Within HISS, the (010) face of Cd3Zn2Te5 (Cm) (8.9 Å thick) is found to have a calculated energy gap of 2.66 eV. In experiments on Zn0.40Cd0.60Te (alloy, F-43m), the band gap is 1.84 eV (film, 4.5 K, exciton photoluminescence plus binding energy).
A (10-11) film of AgCu2Sn4 (about 7 Å thick (on the ordered crystal's own axes), with In for the outermost Sn) was studied in HSE06 hybrid DFT, where its calculated energy gap equals 0.00 eV.
Within DFT (PBEsol), the (101) face of Ga2Sn2Bi (I4/mmm) (11.2 Å thick) is found to have a calculated energy gap of 0.00 eV.
The (100) face of PrMnSi (P4/nmm) (3.9 Å thick) was studied in DFT (PBEsol), where its calculated energy gap equals 0.00 eV.
The (10-11) surface of GaSb (R-3m) (11.1 Å film) was studied in HSE12s, where its calculated energy gap equals 0.00 eV. In the lab, bulk GaSb (phase not stated) shows a band gap of 0.7 eV (300 K, bulk).
Within PBEsol+D3(BJ), SrCaAg (I4mm) is found to have a calculated energy gap of 0.00 eV.
Within r²SCAN+rVV10, the (110) face of full-Heusler MnPd2Sn (4.5 Å thick) is found to have a calculated energy gap of 0.00 eV.
Within HSE06 hybrid DFT, the (100) face of MgAg2Cu (I4/mmm) (8.0 Å thick) is found to have a calculated energy gap of 0.00 eV.
Within DFT (PBEsol), the (110) face of InGa2As3 (C2221) (11.0 Å thick) is found to have a calculated energy gap of 0.84 eV.
ScGa2AlO6 (C2/c) was studied in B1WC, where its calculated energy gap equals 4.65 eV.
The (110) face of SrCd2 (Imma) (6.4 Å thick) was studied in r²SCAN+D3(BJ)-ATM, where its calculated energy gap equals 0.00 eV.
Within HSE06 hybrid DFT, Ag3Br2Cl2 (P-1) is found to have a calculated energy gap of 0.00 eV.
The (010) face of Sc2Ge2Se5 (Cm) (8.2 Å thick) was studied in HISS, where its calculated energy gap equals 2.32 eV.
Within r²SCAN+SOC, CsBr3 (Pnma) is found to have a calculated energy gap of 2.58 eV.
AlTa2W5 (Pm) was studied in r2SCAN meta-GGA, where its calculated energy gap equals 0.00 eV.
Within HSE06 hybrid DFT, the (11-20) face of InGaAlAs3 (P3m1) (10.3 Å thick) is found to have a calculated energy gap of 1.47 eV.
Li3YAs2 (P-3m1) was studied in DFT-LDA (remark: doubtful: the gap is so narrow that the bands may be crossed or inverted), where its calculated energy gap equals 0.05 eV.
Within DFT (PBEsol), the (001) surface of Ta2WC3 (I4/mmm) (13.2 Å film) is found to have a calculated energy gap of 0.00 eV.
Within HISS, the (101) surface of Rh5Ni4 (I4/mmm) (13.2 Å film) is found to have a calculated energy gap of 0.00 eV.
Co3Pt3Ni2 (Immm) was studied in r2SCAN meta-GGA, where its calculated energy gap equals 0.00 eV.
Within HSE03, the (010) surface of Ag3MnF7 (Cm) (7.1 Å film) is found to have a calculated energy gap of 2.63 eV.
The (110) face of NbNiSn (F-43m) (8.4 Å thick) was studied in DFT (PBEsol), where its calculated energy gap equals 0.00 eV.
The (010) face of Ti13Ni2 (P-1) (12.8 Å thick) was studied in r²SCAN+rVV10, where its calculated energy gap equals 0.00 eV.
The (100) face of CdHg2SSe2 (Cmc21) (6.4 Å thick) was studied in vdW-DF2, where its calculated energy gap equals 1.24 eV.